First-principles data

* BeCd2HgTe4 (Pm), +1.5% biaxial strain parallel to (010): PBE volume per atom 33.1 A^3/atom
* CsSbF6 (R-3): RPBE volume per atom 22.2 A^3/atom [observed: volume 18.62 Å³/atom (diffraction)]
* Sb2TaNbS8, nanosheet: PBEsol formation energy from the elements -0.64 eV per atom
* Pb3SiO8 (Cmmm): LAK (remark: doubtful: it includes the strain energy of another functional's geometry) formation energy from the elements -1.36 eV per atom
* Ti6BSi2 (P-62m), +1% biaxial strain parallel to (0001): PBEsol near-Fermi-level density of states (DOS, window half-width ≈ 0.2 eV) 0.648 states/eV per atom
* PdCu7 (Pmm2): PBE volume per atom 12.4 A^3/atom
* NiAg2 (I4/mmm): revPBE volume per atom 15.8 A^3/atom
* Ga2AlP3 (P3m1), -1.2% biaxial strain parallel to (0001): MACE-MPA-0+D3(BJ) (machine-learned potential) (remark: without LO-TO splitting) highest phonon wavenumber at q = 0 (without LO–TO splitting) 453 cm⁻¹
* AlSn (P-6m2), uniaxial [0001] strain of -4.5%, laterally clamped: PBE (remark: doubtful) strain energy 20.26 meV/atom
* TaNbN2 (P-6), -2.4% biaxial strain parallel to (0001): PBEsol volume per atom 10.9 A^3/atom
* MgZnHf2O6 (R3), -0.5% biaxial strain parallel to (11-20): r2SCAN strain energy 0.630 meV/atom, half-trace of the in-plane stress tensor (compression negative) -1.609 GPa
* ScInN2 (P4/mmm): PBE volume per atom 12.3 A^3/atom
* strontium digallide (P6/mmm), uniaxially strained by +1.6% along [1-100]: LDA calculated VBM–CBM gap 0.00 eV
* willemite-II silicon nitride: r2SCAN calculated VBM–CBM gap 4.77 eV [observed: Si3N4 (amorphous): band gap 5.0 eV (298 K)]
* NiInSn2 (P-6m2): r2SCAN volume per atom 22.4 A^3/atom
* V2O5 (Pmm2): PET-OMat-S (machine-learned potential) volume per atom 11.0 A^3/atom [observed: V2O5 (Pmmn): volume 12.91 Å³/atom (diffraction)]
* Ni3Pd3InSn (Pmm2): AM05 net magnetic moment μ 0.18 μB per atom
* alpha-dicobalt silicide: PBEsol formation energy from the elements -0.55 eV per atom [observed: formation enthalpy -115.4 kJ/mol]
* Ga3AlP4 (P3m1), uniaxially strained by -1% along [0001]: GW (G0W0 from PBEsol) calculated minimum direct energy gap 2.216 eV
* FeB-type TiSi (Pnma), -3% uniaxial strain along [100]: r2SCAN near-Fermi-level density of states (DOS, window half-width ≈ 0.2 eV) 0.258 states/eV per atom
* Mo2WSe9 (P-3m1): r2SCAN formation energy from the elements 0.16 eV per atom
* Al8P3As5 (R3m): PBEsol average electron effective mass 0.32 m_0
* Al3As2Sb (P3m1): r2SCAN bulk modulus 67 GPa
* HfPtS4 (P2/m): SevenNet-0+D3(BJ) (machine-learned potential) bulk modulus 54 GPa
* TaNb2VO10 (Pm), uniaxially strained by -1% along [010]: PET-MAD-S 1.6 (machine-learned potential) volume per atom 13.4 A^3/atom
* TiMoCN (R3m): TPSS near-Fermi-level density of states (DOS, window half-width ≈ 0.2 eV) 0.395 states/eV per atom, mean Fermi velocity ⟨vF⟩ 5.206 10⁵ m/s
* SnPtS4 (P3m1), uniaxially strained by -1.6% along [11-20]: PET-OMat-S+D3(BJ) (machine-learned potential) volume per atom 20.1 A^3/atom
* HfMoO5 (Pm): PET-OMat-S+D3(BJ) (machine-learned potential) (remark: without LO-TO splitting) highest phonon wavenumber at q = 0 (without LO–TO splitting) 820 cm⁻¹
* VB2 (P6/mmm), on the lattice of TaB2: r2SCAN elastic stiffness constant C13 32.10 GPa, elastic stiffness constant C33 231.8 GPa, elastic stiffness constant C44 109.5 GPa, VRH Poisson's ratio 0.117, polycrystalline P-wave velocity 8.809 km s⁻¹, polycrystalline transverse sound velocity 5.800 km s⁻¹
* SiGe (P-6m2), uniaxial [11-20] strain of +2%, laterally clamped: GFN1-xTB (tight binding) (remark: doubtful: the gap is so narrow that the bands may be crossed or inverted) calculated VBM–CBM gap 0.10 eV [observed: Si0.5Ge0.5 (alloy, amorphous): optical gap 1.45 eV (film, hydrogenated a-Si,Ge:H, about 50 at.% Ge, glow discharge, Tauc plot)]
* YSc2In2N5 (Cm), -1% biaxial strain parallel to (001): MACE-MPA-0 (machine-learned potential) strain energy 2.661 meV/atom, half-trace of the in-plane stress tensor (compression negative) -3.434 GPa
* NbP (P-6m2): PBE lowest zone-center optical phonon frequency (negative if imaginary) 324.6 cm⁻¹